First-principles data

At the GGA-PBEsol level, Nd<sub>2</sub>S<sub>2</sub>Te (I4/mmm) shows a ΔH<sub>f</sub> of -1.61 eV per atom. At the MACE-MPA-0 (machine-learned potential) level, Mo<sub>8</sub>Cr (I4/mmm) shows a ΔH<sub>f</sub> of 0.03 eV per atom. According to r²SCAN+D3(BJ), Na<sub>2</sub>UO<sub>4</sub> (Cmmm) has a ΔH<sub>f</sub> of -2.77 eV per atom. When Na2UO4 (Pbam) is measured, the formation enthalpy is -1890 kJ/mol, or -2.798 eV/atom (298.15 K, solution calorimetry). According to BEEF-vdW, Hf5ZrC2 (C2) (remark: doubtful: it includes the strain energy of another functional's geometry) has a ΔH<sub>f</sub> of -0.44 eV per atom.